Q: What does r²SCAN give for β-TeO3?
A: The energy of formation is -0.93 eV/atom.
Experimentally, it has a formation enthalpy of -352 kJ/mol.

Task: estimate the Slack's formula on r2SCAN's elastic constants result for Ba4P2O (space group P21/c).
Answer: lattice thermal conductivity at 300 K by Slack's formula 1.9 W/(m K)

Task: estimate the r2SCAN+U result for trigonal Ca2VO3 (calcium vanadium oxide) (space group P-3m1).
Answer: largest atomic moment 2.22 μB, magnetisation 0.00 T and lead of parallel spins over the best other order -101 meV per magnetic atom

Q: What does r²SCAN give for β-Y2Si2O7?
A: The shear modulus is 62 GPa and the Young's modulus is 164 GPa.
As measured, Y2Si2O7 (C2/m) has a shear modulus of 65 GPa and a Young's modulus of 188 GPa (beta (type C), ceramic, 300 K, nanoindentation).

Q: What does r²SCAN give for the (10-10) facet of hexagonal Y3CuAl3Si2 (yttrium copper aluminum silicide) (space group P-62m)?
A: The surface energy is 1.25 J/m2.

Q: What does r²SCAN give for tetragonal Zr4MoN4 (zirconium molybdenum nitride) (space group I4/m)?
A: The volume is 12.7 Å³/atom.

Task: estimate the time-dependent r2SCAN result for Cs2SiSe4 (space group C2/m).
Answer: main peak of electron energy loss by TDDFT 20.0 eV

Q: What does r2SCAN, from the optical spectrum give for tetragonal intermetallic In5Bi3 (space group I4/mcm)?
A: The plasma energy of the free electrons is 4.23 eV.

Q: What does a photodiode's simulation (drift-diffusion, with HSE06's gap and AMSET on r2SCAN's bands) give for Mg2ZnTe3 (space group Cc)?
A: The photodiode bandwidth is 10.44 GHz, the bandwidth-efficiency product is 10.44 GHz, the saturation current density is 588.1 A/cm² and the quantum efficiency at 355 nm is 100 %.

Q: What does r2SCAN+rVV10 give for trigonal Ba3Bi2TeO9 (space group P-3c1)?
A: The net moment is 0.00 μB/atom.

Task: estimate the r²SCAN result for Tm3B5O12 (space group Pmna) (remark: 4f moments left out).
Answer: net moment 0.00 μB/atom

Task: estimate the r²SCAN result for trigonal intermetallic Sr2Cd6In (space group P-3m1).
Answer: density 6.74 g/cm³, energy above competing phases 32 meV/atom, cohesive energy 1.69 eV/atom and states at Fermi level 0.39 per eV per atom

Task: estimate the r²SCAN result for monoclinic Ga2S3.
Answer: energy of formation -0.81 eV/atom
In the lab, it shows a formation enthalpy of -516 kJ/mol (298 K, thermochemical tables).

Q: What does r²SCAN give for Ca3SnF2 (space group Cmcm)?
A: The net moment is 0.00 μB/atom.

Q: What does HSE give for B20 RuGe (space group P213)?
A: The lattice thermal conductivity in its best direction at 300 K by the Boltzmann equation in HSE06 is 11.66 W/(m K) and the share of the lattice thermal conductivity in HSE06 at 300 K that is left in grains of 50 nm is 52.9 %.

Q: What does r²SCAN give for rhombohedral intermetallic Nd2Fe15Co2 (space group R-3m) (remark: 4f moments left out)?
A: The net moment is 2.21 μB/atom.

Task: estimate the r2SCAN+rVV10 result for monoclinic Rb2Mg2Te3 (rubidium magnesium telluride) (space group C2/c).
Answer: density 3.82 g/cm³, energy above competing phases 21 meV/atom and cohesive energy 3.01 eV/atom

Task: estimate the HSE result for TlYP2Se6 (space group P21).
Answer: calculated band gap 2.08 eV

Q: What does HSE give for CuGa3As2Se2 (space group P-4m2)?
A: The volume is 22.6 Å³/atom.

Task: estimate the r²SCAN result for tetragonal CaNiBN (space group P4/nmm).
Answer: shear modulus 81 GPa and Young's modulus 204 GPa

Q: What does HSE give for tetragonal HgAl2Te4 (mercury aluminum telluride) (space group I-4)?
A: The calculated least direct gap is 1.96 eV and the calculated band gap with spin-orbit coupling is 1.67 eV.

Q: What does r²SCAN give for the (2-1-13) surface of Sc8HfN6 (space group R-3)?
A: The work function is 3.00 eV.

Q: What does HSE give for Mg2Cd3Se5 (space group I-4m2)?
A: The net moment is 0.00 μB/atom.

Q: What does a fit to the RPA's screening (on r2SCAN's bands) give for trigonal BaZnO2 (barium zinc oxide) (space group P3121)?
A: The inverse range of the screening is 1.34 Å⁻¹.

Q: What does HSE give for cubic In4GeS4 (space group Pa-3)?
A: The volume is 26.1 Å³/atom.
In experiments on it, the volume is 24.75 Å³/atom (diffraction).

Task: estimate the r2SCAN+U result for monoclinic CuMgV2O7 (copper magnesium vanadium oxide) (space group P2/c).
Answer: shear modulus 36 GPa and Young's modulus 95 GPa

Task: estimate the r2SCAN's bands fitted to HSE06's (with spin-orbit coupling) result for triclinic Cu2Cd3(PO4)4 (space group P1).
Answer: band gap of the bands used, in HSE06 with spin-orbit coupling 1.94 eV

Q: What does r²SCAN give for the (111) facet of antiperovskite Sc3InN (space group Pm-3m)?
A: The surface energy is 1.80 J/m2.

Q: What does r2SCAN+rVV10 give for CsYTe4 (space group P4/nbm)?
A: The net moment is 0.00 μB/atom.

Q: What does r2SCAN+rVV10 give for KIn2Sn3 (space group P-3m1)?
A: The density is 5.81 g/cm³, the energy above competing phases is 128 meV/atom, the cohesive energy is 2.85 eV/atom and the states at Fermi level is 0.44 per eV per atom.

Task: estimate the r2SCAN, of the electrons alone, at long wavelengths result for tetragonal Ca2ZnN2 (calcium zinc nitride) (space group I4/mmm).
Answer: birefringence 0.401 and refractive index 2.395

Task: estimate the HSE result for orthorhombic ZnSiN2 (space group Pna21).
Answer: calculated band gap 4.82 eV